Simulation summary

formula & symmetry & case & method & theoretical Eg (direct) [eV] & expt. \\
\hline
ordered Hg0.5Cd0.5Se0.5Te0.5 & R3m, No. 160 & - & PBE0 & 0.888 & - \\
SiO2 (silica) & P6422, No. 181 & (0001) biaxial strain, ε∥ = +4.5%, ε⊥ = 0 & WC & 5.442 & unstrained SiO2 (P42/mnm): optical gap 8.75 eV (single crystal, 290 K, optical absorption threshold) \\